Simulation summary

- Sc3InAl2N6 [Cm]: SevenNet-l3i5 (machine-learned potential) K_0 192 GPa
- hexagonal cadmium sulphide: SevenNet-l3i5 (machine-learned potential) K_0 53 GPa [lab value: bulk modulus 62.6 GPa (wurtzite)]
- CoCu2Ag [P2/m]: EAM (force field) K_0 126 GPa
- InGaAlSb3 [P3m1]: DFT-PBE K_0 42 GPa
- MoSiC2 [P-4m2]: SevenNet-0 (machine-learned potential) K_0 188 GPa
- CoFeNi2 [Pmmm]: MACE-MPA-0 (machine-learned potential) (remark: not the ground state) K_0 202 GPa
- fcc titanium: DFT-PBEsol K_0 114 GPa [lab value: Ti (P63/mmc): bulk modulus 105.1 GPa (300 K)]
- Ba2ZrSnO6 [P4/mmm], at the lattice parameters of Sr2ZrSnO6: SevenNet-l3i5 (machine-learned potential) K_0 179 GPa
- indium(III) sulfide [R-3m], at the lattice parameters of Sb2S3: PBE+D3(BJ) K_0 23 GPa [lab value: unstrained In2S3 (I41/amd): bulk modulus 57 GPa (powder, 300 K, synchrotron X-ray diffraction in a diamond anvil cell)]
- Ti5SnAs6 [C2/m]: SevenNet-0 (machine-learned potential) K_0 101 GPa
- In2ScAlN4 [I-42m]: PET-MAD-S 1.6 (machine-learned potential) K_0 153 GPa
- diamond cubic tin: DFT (LDA) K_0 46 GPa [lab value: bulk modulus 43 GPa (diamond cubic (alpha))]
- CaRuO2S [P4/mmm]: MACE-MPA-0 (machine-learned potential) K_0 83 GPa
- Mg2CdZnO4 [P4/mmm]: DFT-PBE K_0 146 GPa
- Ru2GeSi [Pmn21]: PET-OMat-S (machine-learned potential) K_0 196 GPa
- TiTaW2 [Pmmm]: EAM (force field) K_0 209 GPa